W by r2SCAN -> cell volume per atom 15.9 Å³/atom; vs experiment: volume 15.85 Å³/atom (298 K, diffraction)
zincochromite (ZnCr2O4) by vdW-DF3-opt2 -> cell volume per atom 10.3 Å³/atom; vs experiment: volume 10.32 Å³/atom (298 K, diffraction)
tetragonal Re2Al in I4/mmm by r2SCAN -> cell volume per atom 14.2 Å³/atom
cubic Tl3VS4 in I-43m by r2SCAN+rVV10 -> cell volume per atom 26.4 Å³/atom; vs experiment: volume 26.41 Å³/atom (diffraction)